Simulation summary

We ran LAK on zircon-type LuVO4 (I41/amd) (+3% biaxial strain in the (001) plane, other dimensions held) and found that its calculated minimum direct band gap is 3.487 eV. In experiments on LuVO4 (I41/amd), the optical gap is 3.76 eV (at an unstated temperature, by optical absorption, on a single crystal).